First-principles data

BeRh2O4 (Pnma) was studied in DFT-HSE06, where its energy of formation equals -1.50 eV per atom.

Cr2B3 (chromium boride) (Cmcm) was studied in DFT-r2SCAN, where its energy of formation equals -0.37 eV per atom.

Cd4ZnS5 (I-4) was studied in DFT-r2SCAN, where its energy of formation equals -0.84 eV per atom.

Within DFT-HSE06, PrZnSbO (P4/nmm) is found to have an energy of formation of -1.77 eV per atom.

Within DFT-r2SCAN, intermetallic Mn6Fe2Co (Amm2) is found to have an energy of formation of -0.01 eV per atom.

Within r²SCANh, alpha-KNO3 (Pnma) is found to have an energy of formation of -1.04 eV per atom. In the lab, it shows a formation enthalpy of -494.5 kJ/mol (298.15 K, National Bureau of Standards evaluation of thermochemical measurements).

V4O5(PO4)2 (P1) was studied in r²SCAN+U, where its energy of formation equals -2.48 eV per atom.

CuCd2GaS4 (copper cadmium gallium sulfide) (Cm) was studied in DFT-HSE06, where its energy of formation equals -0.69 eV per atom.